## FeIr5 in Cm
r²SCAN results
largest spin magnetic moment in an atom-centered sphere: 3.25 Bohr magnetons

## Bi2MnTe4 in R-3m
r2SCAN+rVV10 results
largest spin magnetic moment in an atom-centered sphere: 4.47 Bohr magnetons
experiment: ordered moment 4.04 μB (for Mn, 10 K, neutron powder diffraction)

## Rb3Pa2NpTe6 in C2/m
r2SCAN+rVV10 results
largest spin magnetic moment in an atom-centered sphere: 3.95 Bohr magnetons

## Y3TcO7 in C2221
r²SCAN results
largest spin magnetic moment in an atom-centered sphere: 1.02 Bohr magnetons
average spin splitting in the highest 1 eV of occupied states: 0.015 eV
average spin splitting within 1 eV above the conduction band minimum: 0.002 eV
E(best non-AM order) − E(best AM order): 1.2 meV per magnetic atom